First-principles data

Sn3Si3C4Ge2 (Cm), -0.8% biaxial strain in the (001) plane; r2SCAN meta-GGA; mean density of states in a window of roughly ±0.4 eV centred on EF 0.120 states/eV per atom; energy relative to the unstrained structure 1.764 meV/atom; average in-plane normal stress (+ tensile, − compressive) -1.938 GPa
pyrochlore Y2Ru2O7, -1.5% [001] uniaxial strain; r2SCAN meta-GGA; mean density of states in a window of roughly ±0.4 eV centred on EF 0.240 states/eV per atom; degree of spin polarisation around EF -94.10 %; largest single-site spin moment (m_max) 1.602 μ_B; energy relative to the unstrained structure 2.248 meV/atom; σ_uniaxial (tensile > 0) -3.785 GPa; vs experiment: unstrained Y2Ru2O7 (cubic pyrochlore, Fd-3m): ordered moment 1.36 μB (for Ru, neutron powder diffraction)
Hf2Ta3Al6 intermetallic (Cmmm, orthorhombic); r2SCAN meta-GGA; mean density of states in a window of roughly ±0.4 eV centred on EF 0.476 states/eV per atom
CdScPdNi intermetallic (F-43m, cubic); r2SCAN meta-GGA; mean density of states in a window of roughly ±0.4 eV centred on EF 0.594 states/eV per atom
tantalum niobium molybdenum sulfide TaNb2MoS8 (P-6m2, hexagonal), uniaxial strain ∥ [1-100]: +4.5%, transverse dimensions constant; r2SCAN+D3(BJ); mean density of states in a window of roughly ±0.4 eV centred on EF 0.518 states/eV per atom; energy relative to the unstrained structure 21.65 meV/atom; σ_uniaxial (tensile > 0) 7.991 GPa
ordered Mn8Sn0.5Ge0.5 (C2/m, monoclinic), +3.6% [010] uniaxial strain; r2SCAN meta-GGA (remark: doubtful: the average over energy may be far from the value at the Fermi level itself, and can even change the other way); mean density of states in a window of roughly ±0.4 eV centred on EF 1.079 states/eV per atom
Zr12Cu3Ni intermetallic (I4/mmm, tetragonal); DFT (PBEsol); mean density of states in a window of roughly ±0.4 eV centred on EF 0.902 states/eV per atom; GH 44.33 GPa; polycrystalline Young's modulus (Hill) 117.7 GPa; single-crystal elastic constant C11 180.9 GPa; single-crystal elastic constant C12 64.64 GPa; single-crystal elastic constant C13 97.25 GPa
chromium aluminum nitride Cr3AlN2 (P6_3/mmc, hexagonal); PBEsol+SOC; mean density of states in a window of roughly ±0.4 eV centred on EF 0.878 states/eV per atom; largest single-site spin moment (m_max) 2.265 μ_B; maximum absolute site-resolved orbital moment m_orb 0.030 μ_B
BaMgAu2Zn (C2); r2SCAN meta-GGA; mean density of states in a window of roughly ±0.4 eV centred on EF 0.445 states/eV per atom; energy difference ΔE with respect to the I-4m2 ordered configuration 4.715 meV/atom
C4H10N2Se4 (P2_1/c, monoclinic); TASK; mean density of states in a window of roughly ±0.4 eV centred on EF 0.115 states/eV per atom
iron titanium sulfide FeTi2S4 (Fd-3m, cubic), under 4 GPa; optB88-vdW; mean density of states in a window of roughly ±0.4 eV centred on EF 0.886 states/eV per atom; largest single-site spin moment (m_max) 2.616 μ_B
CaMg3Hf4Co6 intermetallic (Pm, monoclinic); r2SCAN meta-GGA (remark: doubtful: the average over energy may be far from the value at the Fermi level itself, and can even change the other way); mean density of states in a window of roughly ±0.4 eV centred on EF 0.696 states/eV per atom
Ta2TiWCo8 intermetallic (P-4m2, tetragonal); PBEsol+SOC (remark: doubtful: the result may owe much to the strain of another method's geometry); mean density of states in a window of roughly ±0.4 eV centred on EF 1.542 states/eV per atom; largest single-site spin moment (m_max) 0.573 μ_B; maximum absolute site-resolved orbital moment m_orb 0.049 μ_B
Ca3SnNb2O9 (P-3m1); optB86b-vdW; mean density of states in a window of roughly ±0.4 eV centred on EF 0.268 states/eV per atom
nickel bismuth oxide NiBiO4 (I4_1md, tetragonal); r2SCAN meta-GGA; mean density of states in a window of roughly ±0.4 eV centred on EF 0.087 states/eV per atom; degree of spin polarisation around EF 77.16 %; largest single-site spin moment (m_max) 0.986 μ_B
strontium titanium ruthenium oxide Sr2TiRuO6 (P4/mmm, tetragonal), P4/mmm ordering, 33% unlike pairs; r2SCAN meta-GGA; mean density of states in a window of roughly ±0.4 eV centred on EF 0.337 states/eV per atom; energy difference ΔE with respect to the Fm-3m ordered configuration 34.47 meV/atom
Co4CO (Fdd2, orthorhombic), using the Co4CN cell parameters; DFT (PBEsol); mean density of states in a window of roughly ±0.4 eV centred on EF 1.194 states/eV per atom; degree of spin polarisation around EF -9.53 %; largest single-site spin moment (m_max) 0.479 μ_B
Gd4SnPTe2 (P2/m, monoclinic), P2/m ordering, 46% unlike pairs; r2SCAN meta-GGA; mean density of states in a window of roughly ±0.4 eV centred on EF 0.339 states/eV per atom; degree of spin polarisation around EF 7.95 %; largest single-site spin moment (m_max) 7.096 μ_B
ordered IrNiCuAl0.5Ga2.5 (I4mm, tetragonal), under 8 GPa; r2SCAN meta-GGA; mean density of states in a window of roughly ±0.4 eV centred on EF 0.267 states/eV per atom
Fe7Pt2Co5 intermetallic (P4/mmm, tetragonal); r2SCAN meta-GGA; mean density of states in a window of roughly ±0.4 eV centred on EF 0.523 states/eV per atom; degree of spin polarisation around EF -51.40 %; largest single-site spin moment (m_max) 3.105 μ_B
vanadium cobalt silicide VCoSi (Pnma, orthorhombic); LAK; mean density of states in a window of roughly ±0.4 eV centred on EF 0.559 states/eV per atom
CoNiGa2 intermetallic (P4/mmm, tetragonal), P4/mmm ordering, 11% unlike pairs; vdW-DF; mean density of states in a window of roughly ±0.4 eV centred on EF 0.540 states/eV per atom; degree of spin polarisation around EF 2.72 %; largest single-site spin moment (m_max) 0.232 μ_B
W3ZrS7Te (P3m1, trigonal), under 2 GPa; rev-vdW-DF2 (remark: doubtful: the average over energy may be far from the value at the Fermi level itself, and can even change the other way); mean density of states in a window of roughly ±0.4 eV centred on EF 0.164 states/eV per atom
barium cobalt platinum nitride Ba2CoPtN (P4/mmm, tetragonal); r2SCAN meta-GGA; mean density of states in a window of roughly ±0.4 eV centred on EF 0.338 states/eV per atom; largest single-site spin moment (m_max) 1.453 μ_B